Task: estimate the hybrid DFT (HSE06) result for LaNiCuGa [R3m, rhombohedral] (uniaxial strain ε = -1.5% along [1-100]).
Answer: DOS within ~0.2 eV of EF 0.578 states/eV per atom, mean magnitude of the group velocity on the Fermi surface 4.633 10⁵ m/s, strain energy Es 1.021 meV/atom and σ_uniaxial (tensile > 0) -1.356 GPa

Q: What does optB88-vdW give for HfAu5Al4 [P4/mmm] (on the lattice of HfIr5Al4)?
A: The DOS within ~0.2 eV of EF is 0.356 states/eV per atom.

Q: What does DFT-LDA give for Co2B [I4/mcm] (+0.8% biaxial strain in the (001) plane)?
A: The DOS within ~0.2 eV of EF is 1.123 states/eV per atom, the near-EF spin polarization is -49.83 % and the maximum atom-resolved spin moment is 0.878 Bohr magnetons.
Experiment gives unstrained Co2B (I4/mcm) an ordered moment of 0.764 μB (for Co, saturation magnetization).

Q: What does HISS give for Ba4AgAs [P2/m, monoclinic]?
A: The DOS within ~0.2 eV of EF is 0.689 states/eV per atom.

Task: estimate the r²SCAN+D4 result for Au2In2Sb [P-3m1, trigonal] (uniaxial strain ε = -1.5% along [11-20]).
Answer: DOS within ~0.2 eV of EF 0.372 states/eV per atom

Q: What does vdW-DF2 give for Ca2Ir3Si [R-3m, rhombohedral]?
A: The DOS within ~0.2 eV of EF is 0.621 states/eV per atom.

Task: estimate the DFT-LDA result for NbRh3Al2 [P4/mmm, tetragonal] (at the lattice parameters of NbRh3Ga2).
Answer: DOS within ~0.2 eV of EF 0.351 states/eV per atom

Task: estimate the OFR2 result for Nb2Pd3 [Immm] (+3% uniaxial strain along [010]).
Answer: DOS within ~0.2 eV of EF 0.740 states/eV per atom

Q: What does BEEF-vdW give for CaF2-type NiSi2 (uniaxial strain ε = +1% along [110])?
A: The DOS within ~0.2 eV of EF is 0.303 states/eV per atom, the mean magnitude of the group velocity on the Fermi surface is 6.897 10⁵ m/s, the intraband plasma frequency ωp (isotropic average) is 5.716 eV, the ⟨ρλ⟩ (orientational average) is 12.42 10⁻¹⁶ Ω m², the strain energy Es is 0.511 meV/atom and the σ_uniaxial (tensile > 0) is 1.250 GPa.
Measurements on unstrained NiSi2 (Fm-3m) find a plasma energy of 4.6 eV.

Task: estimate the hybrid DFT (HSE06) result for CaMgAu2Sn [I-4m2, tetragonal] (at the lattice parameters of SrMgAu2Sn).
Answer: DOS within ~0.2 eV of EF 0.436 states/eV per atom

Task: estimate the DFT (PBEsol) result for BeAg2PbO4 [I-4].
Answer: DOS within ~0.2 eV of EF 0.375 states/eV per atom

Q: What does optB86b-vdW give for Ba2SrRuO6 [I4/m, tetragonal] (remark: not the ground state)?
A: The DOS within ~0.2 eV of EF is 0.549 states/eV per atom, the near-EF spin polarization is 89.64 % and the maximum atom-resolved spin moment is 1.235 Bohr magnetons.

Q: What does WC give for L21 MnPd2In (-0.75% (001) biaxial strain)?
A: The DOS within ~0.2 eV of EF is 0.484 states/eV per atom, the mean magnitude of the group velocity on the Fermi surface is 6.973 10⁵ m/s, the near-EF spin polarization is -22.16 % and the maximum atom-resolved spin moment is 3.967 Bohr magnetons.
As measured, unstrained MnPd2In (cubic, Fm-3m) has an ordered moment of 4.3 μB (for Mn, 4.2 K).

Task: estimate the DFT (PBEsol) result for WMo2 [P-1, triclinic] (+3% (010) biaxial strain).
Answer: DOS within ~0.2 eV of EF 0.596 states/eV per atom, strain energy Es 39.56 meV/atom and average in-plane stress (tensile positive) 13.08 GPa

Q: What does DFT (r2SCAN) give for ZrTiSi [I4/mmm] (+1.2% biaxial strain in the (001) plane)?
A: The DOS within ~0.2 eV of EF is 0.967 states/eV per atom, the strain energy Es is 4.258 meV/atom and the average in-plane stress (tensile positive) is 3.104 GPa.

Task: estimate the OFR2 result for HfGe2 [Cmcm].
Answer: DOS within ~0.2 eV of EF 0.276 states/eV per atom